We ran DFT-r2SCAN on CdCr4Se8 (F-43m, #216) and found that its volume is 22.4 Å³/atom.

We ran DFT-r2SCAN on Y2Si (P-62m) and found that its electrons per atom (filled shells, Y 4d) is 2.1, its band centre from the Fermi level (filled shells, Y 4d) is -1.75 eV, its electrons per atom (filled shells, Si 3p) is 3.2 and its band centre from the Fermi level (filled shells, Si 3p) is -2.16 eV.

When KNbCl6 (C2/c, #15) is calculated with r²SCAN+rVV10, the hole mass (at 3° from the normal to the bc plane) is 3.2 m_e, the hole mass (at 3° from c) is 6.9 m_e and the hole mass (along b) is 7.7 m_e.

We ran r²SCAN+rVV10 on La4PtTe3 (Cmmm, #65) and found that its shear modulus is 27.0 GPa, its Young's modulus is 70.2 GPa, its Poisson ratio is 0.30, its density is 7.23 g/cm³, its hydrostatic bulk modulus is 58.4 GPa and its universal anisotropy index is 1.2.

When Ba4PbF10 (I4/mmm, #139) is calculated with r²SCAN shifted to the HSE06 gap, the refractive index at long wavelengths is 1.57, the electronic permittivity is 2.46, the refractive index at 589 nm is 1.58, the birefringence at long wavelengths is 0.002, the birefringence at 589 nm is 0.003 and the Abbe number is 62.

We ran r²SCAN+rVV10 shifted to the HSE06 gap on 2H-WSe2 (P63/mmc, #194) and found that its refractive index at long wavelengths is 3.44, its electronic permittivity is 11.9, its refractive index at 589 nm is 4.30, its birefringence at long wavelengths is 0.666, its birefringence at 589 nm is 1.517 and its onset of direct absorption at 1 per μm is 1.94 eV. As measured, it has a refractive index of 4.5 and a size of the birefringence of 1.34 (layered, uniaxial, at 1550 nm, optically negative, spectroscopic ellipsometry).

We ran r²SCAN+U on Fe3Cm(BO3)4 (R32, #155) and found that its sizes of spin moments (with spin-orbit coupling, Fe) is 4.03 μB and its sizes of spin moments (with spin-orbit coupling, Cm) is 6.29 μB.

We ran r²SCAN+U on Ni3Cr2Ti(PO4)6 (R3, #146) and found that its nearest neighbours (P–O) is 1.49 Å, its nearest neighbours (Ti–O) is 1.85 Å, its nearest neighbours (Ni–O) is 1.94 Å and its nearest neighbours (Cr–O) is 2.02 Å.